Calculations on tetragonal N2NiSn in I-42d with r2SCAN meta-GGA yield a theoretical energy band gap of 0.0 eV. Calculations on orthorhombic Hf3OPb in Cmcm with OFR2 yield a formation energy from the elements of -1.0 eV/atom. Calculations on monoclinic Ag3Cd2O6Sb in C2/m with DFT (PBEsol) yield a compression modulus of 109 GPa. When La2MoO6 (I-42m) is measured, the band gap is 3.65 eV (powder, absorption edge from reflection spectrum). With HSE06 hybrid DFT, we obtain for orthorhombic La2MoO6 in Ccce a theoretical energy band gap of 3.9 eV. With r2SCAN meta-GGA, we obtain for MgZn3Po4 in P-43m a directional harmonic mean hole mass ⟨1/m_h*⟩⁻¹ of 0.086 mₑ, a G_H of 16.68 GPa, a VRH-averaged elastic modulus E of 43.82 GPa, an elastic modulus C11 of 53.69 GPa and an elastic modulus C12 of 31.84 GPa. Calculations on trigonal La3LuO9Sc2 in P3m1 (ε_biax = -3% in the (0001) plane) with HSE06 hybrid DFT yield a CBM effective mass of 1.52 mₑ. Calculations on orthorhombic Cu2O3Pb in Cmmm (fixed CaCu2O3 cell) with HISS yield a mean density of states in a window of roughly ±0.2 eV centred on E_F of 0.212 states/eV per atom. With rev-vdW-DF2, we obtain for rhombohedral SSb4Se3Te2 in R3m (remark: doubtful: the gap is so narrow that the bands may be inverted) a CBM effective mass of 0.47 mₑ. With MS2, we obtain for cubic Cs2F6LiRh in Fm-3m a volume per atom of 16 Å³/atom. Calculations on tetragonal PPt2 in I4/mcm (fixed Ni2P cell) with DFT (PBEsol) yield a mean density of states in a window of roughly ±0.4 eV centred on E_F of 0.426 states/eV per atom. Calculations on cubic CaHgKSb in P-43m with DFT (PBEsol) yield an elastic modulus C44 of 19.29 GPa, an isotropic Poisson ratio (VRH) of 0.217, a longitudinal wave speed c_L in a polycrystal of 3.095 km s⁻¹, a transverse wave speed c_T in a polycrystalline solid of 1.861 km s⁻¹ and a Debye temperature from elastic constants of 196.9 K. With r2SCAN meta-GGA, we obtain for tetragonal Ag5Cu3 in I4mm (-3% strain applied along the [100] axis) a cell length c of 15.48 Å, a mass density of 10.05 g/cm^3, an avg. NN distance r_NN of 2.647 Å, a shortest Ag–neighbor distance in the first coordination shell of 2.588 Å, a maximum first-shell Ag–neighbour separation r_max of 2.974 Å and a mean lateral strain ε_lat of 1.315 %. Calculations on trigonal BaO6RuSb2Sr2 in P3m1 (ε_biax = +1% in the (0001) plane) with r2SCAN meta-GGA yield an a of 5.766 Å, a cell length c of 6.753 Å, a mass density of 6.432 g/cm^3, an avg. NN distance r_NN of 2.212 Å, a shortest Sb–neighbor distance in the first coordination shell of 2.030 Å and a maximum first-shell Sb–neighbour separation r_max of 2.056 Å. Measurements on unstrained Na2NiO2 (Cmc21) find a volume of 11.84 Å³/atom (diffraction). Calculations on orthorhombic Na2NiO2 in Immm (ε_biax = -1% in the (100) plane) with MACE-MPA-0 (machine-learned potential) yield a volume per atom of 13 Å³/atom. With DFT (PBEsol), we obtain for tetragonal Fe3Mn2Ni2 in I4mm (ε_biax = -1% in the (110) plane) (remark: doubtful: the cells may be in different spin or electronic states, so their differences needn't come from the stated change) a magnetic moment per atom of 0.4 Bohr magnetons per atom. With DFT-LDA, we obtain for cubic Cu2O4Zn in Fd-3m (remark: doubtful: it includes the strain energy of another functional's geometry) a formation energy from the elements of -0.9 eV/atom. With r2SCAN meta-GGA, we obtain for trigonal Fe3LaO9Sr2 in P-3m1 a volume per atom of 11 Å³/atom. Experiment gives unstrained AsCu3S4 (Pmn21) a volume of 18.37 Å³/atom (diffraction). With MACE-MPA-0 (machine-learned potential), we obtain for cubic AsCu3S4 in P-43m (ε_biax = -1.6% in the (001) plane) a volume per atom of 18 Å³/atom. With HISS, we obtain for tetragonal Au4Ga3La in P4/mmm (remark: without LO-TO splitting) a highest-frequency Γ mode without LO–TO splitting of 227 cm-1. Calculations on tetragonal Co2FeGa2Ir2Zn in P4mm with r2SCAN meta-GGA yield an a of 4.164 Å, a cell length c of 5.819 Å, a mass density of 12.56 g/cm^3 and an avg. NN distance r_NN of 2.496 Å. With MS0, we obtain for Mo2GaC MAX phase in P63/mmc (-2.4% uniaxial strain along [0001], other dimensions held) a mean density of states in a window of roughly ±0.2 eV centred on E_F of 0.509 states/eV per atom, a strain energy E_s of 6.122 meV atom⁻¹ and a σ_uniaxial (tensile > 0) of -8.989 GPa. With DFT (PBEsol), we obtain for BiNbO4 in Cmcm an onset of the high-absorption region (α ≥ 10/μm) of 3.634 eV, a reflectance (589 nm) of 16.68 %, a refractive index at 589 nm of 2.381, an optical extinction coefficient at a wavelength of 589 nm of 0.000, a refractive index at 193 nm of 2.444 and an optical extinction coefficient at a wavelength of 193 nm of 1.427. Calculations on trigonal CoIn3Ir2 in P-3m1 with rVV10 yield a volume per atom of 17 Å³/atom. Calculations on CaRuIn in Pnma with DFT (PBEsol) yield a mean density of states in a window of roughly ±0.4 eV centred on E_F of 0.872 states/eV per atom, a G_H of 26.49 GPa, a VRH-averaged elastic modulus E of 71.35 GPa, an isotropic Poisson ratio (VRH) of 0.347, a longitudinal wave speed c_L in a polycrystal of 4.124 km s⁻¹ and a transverse wave speed c_T in a polycrystalline solid of 1.997 km s⁻¹. With SCAN+rVV10, we obtain for tetragonal BaIrRhSi2 in I-4m2 a theoretical energy band gap of 0.0 eV. Calculations on monoclinic Al5CoTi2 in C2/m with DFT-LDA yield a volume per atom of 14 Å³/atom. With HSE06 hybrid DFT, we obtain for orthorhombic CuNiY in Pmma a formation energy from the elements of -0.3 eV/atom. Calculations on C8H2F4O4 in C2/m (at 4.5 GPa) with r2SCAN+D4 yield a volume per atom of 10 Å³/atom. With r2SCAN meta-GGA, we obtain for orthorhombic AlCuTe4Zn2 in Aem2 an E − E(I-42m ordering) of 10.88 meV atom⁻¹. Calculations on orthorhombic Fe5Ni6Pd in Cmmm (-4.5% strain along the [100] axis, no transverse cell relaxation) with vdW-DF2 yield a mean density of states in a window of roughly ±0.4 eV centred on E_F of 0.998 states/eV per atom, a spin polarisation in the vicinity of the Fermi level of -21.98 % and a maximum local spin moment of 2.473 Bohr magnetons. With LDA+SOC, we obtain for W2N in P-31m (on the lattice of Cr2N) a mean density of states in a window of roughly ±0.2 eV centred on E_F of 0.409 states/eV per atom. With DFT (PBEsol), we obtain for trigonal Al2Ga2NP3 in P3m1 a G_H of 48.85 GPa, a VRH-averaged elastic modulus E of 125.7 GPa, an elastic modulus C11 of 160.7 GPa, an elastic modulus C12 of 69.12 GPa, an elastic modulus C13 of 53.60 GPa and an elastic modulus C33 of 210.1 GPa.